Calculated properties

Calculations on α-As ((0001) biaxial strain, ε = -2.4%) with r2SCAN+rVV10 yield a volume of 23 Å³ per atom. Experimentally, unstrained As (R-3m) has a volume of 21.30 Å³/atom (4 K, diffraction).
Calculations on Ag$_{2}$Cu$_{3}$CoSn$_{2}$ (space group Pm) with DFT (PBEsol) yield a volume of 15 Å³ per atom.